Computed values

| Formula | Symmetry | Case | Theory | Remark | Calculated band gap [eV] | measured |
|---|---|---|---|---|---|---|
| GaAl2PAs2 | No. 156 | uniaxial [0001] strain of +1%, laterally clamped | GGA-PBEsol | - | 1.15 | - |
| LiBiPb2O6 | No. 146 | -1.5% equibiaxial strain in (0001) | AM05 | - | 0.76 | - |
| WTe2 | - | atomically thin sheet | GGA-PBE | - | 1.08 | - |
| InHgAsS3 | No. 9 | +1.5% equibiaxial strain in (001) | HSE06@PBE | - | 1.49 | - |
| NbMoS3Se | P3m1 | - | PBE+D3(BJ) | - | 0.00 | - |
| Ge | - | - | PBEsol0 | - | 1.39 | - |
| CuScSn2O6 | No. 38 | - | TPSS | doubtful: the gap is so narrow that the bands may be crossed or inverted | 0.09 | - |
| CaHfCo5Ni5 | No. 35 | - | SCAN | - | 0.00 | - |
| Ba3GeO4 | No. 221 | - | HSE06@PBE | doubtful: differences from other cells or methods may come from unequal k-meshes, smearings or other settings | 2.32 | - |
| AlGaSnO5 | P2/m | - | PBE0@PBE | - | 4.54 | - |
| CsSnClI2 | No. 123 | external pressure of 4 GPa | r²SCAN | - | 0.00 | - |
| HfZrS2Se2 | No. 164 | - | HSEsol | - | 0.64 | - |
| PbTiBr6 | No. 149 | - | LDA | - | 1.31 | - |
| Ga2InAlP4 | No. 156 | P3m1-type order, 20% pairs of dissimilar atoms | PBE+D4 | - | 1.08 | - |
| Mg3Au | No. 194 | -1.6% equibiaxial strain in (0001) | optB88-vdW | - | 0.00 | - |
| MgZnO2 | No. 160 | +0.8% equibiaxial strain in (0001) | HSE06@PBE | - | 3.44 | MgZnO2 (alloy, P63mc): band gap = 4.5 eV (film) |
| MoReS4 | - | sheet, +0.5% uniaxial strain along a shortest lattice vector | LDA | - | 0.00 | - |
| BiBr3 | No. 182 | under biaxial strain of -4.5% in the (0001) plane, other dimensions fixed | HSE06@PBE | - | 2.57 | - |
| SrCeO3 | No. 156 | -3% equibiaxial strain in (0001) | GGA-PBEsol | - | 2.02 | - |
| Sr3HfTi2O9 | No. 123 | external pressure of 12 GPa | r²SCAN0 | - | 4.48 | - |
| PbTiO3 | No. 140 | - | HSE06 | - | 2.86 | - |
| Ta2W3MoN6 | No. 156 | - | GGA-PBE | - | 0.00 | - |
| Sn2TeSe | Pmc21 | on the lattice of Ge2TeSe | HSE06 | doubtful: a control may not isolate what it is meant to, or may not be quite as described | 0.00 | - |
| wurtzite GaP | - | +0.8% equibiaxial strain in (10-10) | PBE0@PBE | - | 2.68 | GaP (P63mc): band gap = 2.19 eV (nanostructure, film, 10 K, photoluminescence excitation) |
| AgCu7O4 | P2/m | - | GGA-PBEsol | - | 0.54 | - |
| Sn2GeSiO8 | No. 10 | +1.5% equibiaxial strain in (001) | revPBE+D3(BJ) | - | 0.95 | - |
| Ge2SSe3 | No. 156 | - | r²SCAN+D3(BJ)+SOC | - | 0.00 | - |
| GeSiO4 | No. 65 | +2% strain applied along the [100] axis | GGA-PBEsol | - | 2.80 | - |
| TaVO5 | I4mm | at 4 GPa | rVV10 | - | 0.23 | - |
| RbCaBr3 | Pm-3m | - | r²SCANh | - | 5.49 | - |
| GaAl6As6Sb | No. 160 | -1% equibiaxial strain in (0001) | GGA-PBEsol | - | 0.19 | - |
| Ba2TiSnO6 | No. 38 | uniaxial [001] strain of +2.4%, laterally clamped | GGA-PBEsol | - | 1.99 | - |